Task: estimate the N12-SX result for sodium iron sulfide (NaFeS3) (R-3) (-2% equibiaxial strain in (0001)).
Answer: computed energy band gap 0.00 eV

Task: estimate the r2SCAN+SOC result for strontium platinum germanide (SrPtGe3) (I4mm) (+3.6% strain applied along the [001] axis).
Answer: computed energy band gap 0.00 eV
Experimentally, unstrained SrPtGe3 (BaNiSn3 type, I4mm) has a band gap of 0 eV (a metal, no gap).

Q: What does hybrid DFT (HSE06) give for SnGeS4 (I-4) (+3% equibiaxial strain in (100))?
A: The computed energy band gap is 3.29 eV.

Q: What does hybrid DFT (HSE06) give for CuPN2 (I-42d) (+2.4% strain along [001], no Poisson relaxation)?
A: The computed energy band gap is 3.50 eV.

Task: estimate the hybrid DFT (HSE06) result for Cd2SSe (P-4m2) (+1.5% biaxial strain in the (110) plane).
Answer: computed energy band gap 1.66 eV

Task: estimate the DFT-PBEsol result for K2FeGeTe4 (I-42m) (+1% strain along [001], no Poisson relaxation) (remark: doubtful: the gap is so narrow that the bands may be crossed or inverted).
Answer: computed energy band gap 0.03 eV

Q: What does hybrid DFT (HSE06) give for tetragonal SrHfO3 (I4/mcm) (+3% biaxial strain in the (100) plane)?
A: The computed energy band gap is 5.34 eV.
In the lab, unstrained SrHfO3 (cubic perovskite, Pm-3m) shows a band gap of 6.1 eV.

Task: estimate the DFT (r2SCAN) result for ScGaN2 (P4/nmm) (on the lattice of ScInN2).
Answer: computed energy band gap 1.15 eV

Task: estimate the DFT-PBEsol result for YAgSSe (R-3m).
Answer: computed energy band gap 1.48 eV

Task: estimate the r2SCAN+SOC result for Al6P3AsSb2 (P3m1) (fixed Ga6P3AsSb2 cell).
Answer: computed energy band gap 0.36 eV

Task: estimate the BLYP result for copper silver gallium bromide (CuAgGa2Br8) (C2) (P = 6 GPa).
Answer: computed energy band gap 1.93 eV

Q: What does vdW-DF3-opt2 give for ZrWSe2Te2 (P2/m)?
A: The computed energy band gap is 0.00 eV.

Task: estimate the HSEsol result for rock salt NaF (Fm-3m) (-3% equibiaxial strain in (111)).
Answer: computed energy band gap 8.71 eV
In the lab, unstrained NaF (Fm-3m) shows an optical gap of 10.6 eV (lowest absorption peak).

Task: estimate the hybrid DFT (HSE06) result for niobium cobalt ruthenium silicide (NbCoRuSi2) (I-4m2).
Answer: computed energy band gap 0.00 eV

Task: estimate the vdW-DF-cx result for LaCuZnGa2 (I-4m2).
Answer: computed energy band gap 0.00 eV

Q: What does hybrid DFT (HSE06) give for HfZr2VN4 (I4/mmm) (on the lattice of HfZr2NbN4)?
A: The computed energy band gap is 0.00 eV.

Q: What does DFT (r2SCAN) give for Ga3Al2N2As3 (I-4m2)?
A: The computed energy band gap is 0.00 eV.

Task: estimate the GLLB-SC result for barium calcium telluride (BaCaTe2) (R3m).
Answer: computed energy band gap 3.21 eV

Q: What does hybrid DFT (HSE06) give for thallium cadmium zinc fluoride (Tl2CdZnF6) (P4/mmm)?
A: The computed energy band gap is 5.09 eV.

Task: estimate the DD-r2SCANH result for Ti2N2O (I4/mmm) (on the lattice of Zr2N2O).
Answer: computed energy band gap 1.90 eV

Q: What does hybrid DFT (HSE06) give for gallium sulfide (Ga2S3) (Imm2)?
A: The computed energy band gap is 2.64 eV.
As measured, Ga2S3 (Cc) has a band gap of 2.8 eV.

Task: estimate the OFR2 result for Al3AsSb2 (P-4m2) (on the lattice of Ga3AsSb2).
Answer: computed energy band gap 0.93 eV

Q: What does WC give for Ir3NiSi2 (P-4m2)?
A: The computed energy band gap is 0.00 eV.

Q: What does hybrid DFT (HSE06) give for barium strontium silicide (BaSrSi4) (Immm)?
A: The computed energy band gap is 0.00 eV.